Calculations on tetragonal TaCrO4 (space group P-421m) with r²SCAN+U yield a V/N of 11 Å³/atom.
In experiments on VBO3 (R-3c), the volume is 8.64 Å³/atom (diffraction). Calculations on calcite-type VBO3 (space group R-3c) with r²SCAN+U+rVV10 yield a V/N of 9 Å³/atom.
With DFT-r2SCAN, we obtain for monoclinic InSc2S4 (space group C2/m) a V/N of 23 Å³/atom.
With DFT-r2SCAN, we obtain for tetragonal Pt2B (space group P42/mnm) a V/N of 13 Å³/atom.
Calculations on rhombohedral V2Cu3Ag3Te8 (space group R3m) with DFT-r2SCAN yield a V/N of 29 Å³/atom.
With r²SCAN+rVV10, we obtain for rhombohedral CdBiBa2O6 (space group R-3) a V/N of 15 Å³/atom.
With DFT-r2SCAN, we obtain for tetragonal In2Sr6NaO6 (space group I4/mmm) a V/N of 19 Å³/atom.
With DFT-r2SCAN, we obtain for cubic Co20V3B6 (space group Fm-3m) a V/N of 10 Å³/atom.
With DFT-r2SCAN, we obtain for tetragonal BiNi2Y5 (space group I4/mcm) a V/N of 25 Å³/atom.
Calculations on orthorhombic Bi3BaO4TeI (space group Pmn21) with DFT-r2SCAN yield a V/N of 23 Å³/atom.
Experimentally, PdF2 (P42/mnm) has a volume of 13.87 Å³/atom (diffraction). With DFT-r2SCAN, we obtain for high-pressure cubic PdF2 a V/N of 13 Å³/atom.
With DFT-r2SCAN, we obtain for TiGe (space group Cmcm) a V/N of 16 Å³/atom.
With DFT-r2SCAN, we obtain for orthorhombic ZnNi3N (space group Cmcm) a V/N of 10 Å³/atom.
Calculations on monoclinic NiWB2 (space group C2/m) with DFT-r2SCAN yield a V/N of 9 Å³/atom.
Calculations on tetragonal SnGa2ZnAs4 (space group I-42m) with r²SCAN+rVV10 yield a V/N of 24 Å³/atom.
With DFT-r2SCAN, we obtain for trigonal Rb3B3C12N3H2 (space group P321) a V/N of 13 Å³/atom.